Simulation summary

| Compound | Symmetry | System | measured | Functional | Remark | Result |
|---|---|---|---|---|---|---|
| Ga5P3As2 | Imm2 | - | - | PBEsol | - | average volume per atom 21 Å3/atom |
| BSb | F-43m | - | - | DD-r2SCANH | - | calculated band gap 1.2 eV |
| SrCuO6I | P312 | - | - | HISS | - | bulk modulus 108 GPa |
| Cs2SrPbBi2 | P-4m2 | - | - | r2SCAN | - | density 5.667 g/cc; nearest-neighbor distance averaged over all atoms 3.578 Å; unit-cell parameter a 5.629 Å; lattice parameter c 9.050 Å; average nearest-neighbor distance at the 4-coordinate Pb site 3.343 Å |
| Mg3Ir2ZnSi2 | P3m1 | - | - | r2SCAN+rVV10 | - | average volume per atom 16 Å3/atom |
| BiTeCl | P63mc | - | a = 4.245, c = 12.399 Å (hexagonal layered low-pressure phase, single crystal, single-crystal XRD) | rev-vdW-DF2 | - | unit-cell parameter a 4.266 Å; lattice parameter c 12.56 Å; density 6.239 g/cc; nearest-neighbor distance averaged over all atoms 3.004 Å |
| BSi2As | I-42d | - | - | PBEsol+D3 | without LO-TO splitting | highest phonon wavenumber at q = 0 (without LO–TO splitting) 763 1/cm |
| Sc4Al3InO12 | P-1 | - | - | SevenNet-0+D3(BJ) (machine-learned potential) | doubtful: the cell and its end members may not have kept one structure | alloy formation enthalpy from the Pnma parent compounds ScAlO3 and ScInO3 29.69 meV atom⁻¹ |
| Pt2S3Te | P3m1 | +1.5% biaxial strain in the (0001) plane | - | HSE06+D3(BJ) | - | DOS within ~0.2 eV of EF 0.134 states/eV per atom; strain energy 5.888 meV atom⁻¹; average in-plane stress (tensile positive) 3.435 GPa |
| BaCaN12 | Pm | - | - | r2SCAN | doubtful: two programs disagree under PBEsol | heat of formation -0.2 eV per atom |
| ZnCdSe2 | P-4m2 | - | - | HSE06 | - | lowest optical phonon frequency at Γ (imaginary shown as negative) 41.19 1/cm |
| Na2CuAsS4 | I-42m | - | - | HISS | - | calculated band gap 2.7 eV |
| Sr2AlBiO6 | I4/m | - | - | AFQMC | - | atomisation energy per atom 5.089 eV per atom |
| beta-V2O5 | - | +1.2% uniaxial strain parallel to [100] | unstrained V2O5 (Pmmn): volume = 12.91 Å³/atom (diffraction) | HSE06+D3(BJ) | - | average volume per atom 11 Å3/atom |
| In2Al2AsP3 | R3m | - | - | PET-MAD-S 1.6 (machine-learned potential) | - | average κL at room temperature 23.71 W/mK; 300 K lattice thermal conductivity (LTC) transverse to the c axis 29.34 W/mK; phonon thermal conductivity along the c-axis at room temperature 12.45 W/mK; directionally averaged lattice thermal conductivity at room temperature without isotope scattering 23.77 W/mK |
| Mg3Zn3GeSe8 | C2/m | - | - | LDA | - | average volume per atom 20 Å3/atom |